First-principles data

- Ag$_{2}$HgSnS$_{2}$Te$_{2}$ (Aem2): hybrid DFT (HSE06) calculated E$_{g}$ (direct) 0.757 eV, median optical excitation energy 4.150 eV
- AgInSTe (R3m): DFT (r2SCAN) incompressibility 48 GPa
- C$_{2}$H$_{3}$P$_{5}$O$_{2}$ (P2$_{1}$2$_{1}$2$_{1}$): rVV10 direction-averaged hole mass m$_{h}$ (harmonic mean) 2.060 m_0, Voigt–Reuss–Hill shear modulus 3.97 GPa, polycrystalline Young's modulus (Hill) 10.68 GPa, Poisson's ratio (Voigt–Reuss–Hill average) 0.344
- C16H16N2S4 (P-1): rVV10 calculated bandgap energy 1.75 eV
- Na$_{2}$HgGeS$_{4}$ (I$\bar{4}$2m): PET-OMAD-S+D3(BJ) (machine-learned potential) lowest zone-center optical phonon frequency (negative if imaginary) 27.02 cm⁻¹
- TaCoNi (Cmcm): hybrid DFT (HSE06) incompressibility 252 GPa
- Bi$_{3}$Se$_{3}$O$_{2}$ (I4/mmm): vdW-DF calculated bandgap energy 0.42 eV
- C$_{7}$H$_{8}$O$_{2}$S (P$\bar{1}$): HSE06+D3 a 7.530 angstrom, cell parameter along the b axis 7.729 angstrom, c lattice constant 7.891 angstrom, crystal density 1.462 g/cm³, ⟨d$_{NN}$⟩ 1.181 angstrom
- spinel ZnGa$_{2}$O$_{4}$ (Fd$\bar{3}$m), +1.6% [001] uniaxial strain: vdW-DF3-opt1 (remark: doubtful) direction-averaged hole mass m$_{h}$ (harmonic mean) 1.639 m_0
- AlCrRh$_{4}$Ga$_{2}$ (P4/mmm), under an applied pressure of 9 GPa: DFT (r2SCAN) N(E) within ~0.4 eV of E$_{F}$ 0.440 states/eV per atom, largest local spin magnetic moment μ$_{spin}$ 3.028 Bohr magnetons
- Pb4SnS2Se3 (R-3m): PET-OMat-S (machine-learned potential) average volume per atom 28.4 Å3/atom
- rutile GeO$_{2}$ (P4$_{2}$/mnm), -0.5% [100] uniaxial strain: DFT (PBEsol) lowest zone-center optical phonon frequency (negative if imaginary) 151.2 cm⁻¹, orientationally averaged electronic relative permittivity ε$_{r}$,∞ 4.399, directionally averaged long-wavelength refractive index 2.097; vs experiment: unstrained GeO2 (P42/mnm): electronic permittivity = 4.1 (in the basal plane); unstrained GeO2 (tetragonal, rutile, P42/mnm): refractive index = 2.05
- CsCu$_{2}$P (I4$_{1}$/amd): DFT (PBEsol) calculated bandgap energy 0.81 eV
- L12 Mn$_{3}$Ge (Pm$\bar{3}$m), -0.8% (111) biaxial strain: WC N(E) within ~0.2 eV of E$_{F}$ 1.248 states/eV per atom, average band velocity magnitude at E$_{F}$ 1.350 10⁵ m/s, spin polarisation of the electronic states near the Fermi level -43.96 %, largest local spin magnetic moment μ$_{spin}$ 2.294 Bohr magnetons; vs experiment: unstrained Mn3Ge (Pm-3m): ordered moment = 0.87 μB (powder, for Mn, saturation magnetisation per Mn)
- Sc2Pt3Pd3 (Pmmm): TM optical reflectivity at a wavelength of 589 nm 60.01 %, refractive index at 589 nm 5.326, extinction coefficient κ (λ = 589 nm) 3.641, refractive index at 193 nm 1.133, extinction coefficient κ (λ = 193 nm) 1.982
- MoFe$_{8}$ (I4/mmm): DFT (PBEsol) E$_{form}$ 0.09 eV/atom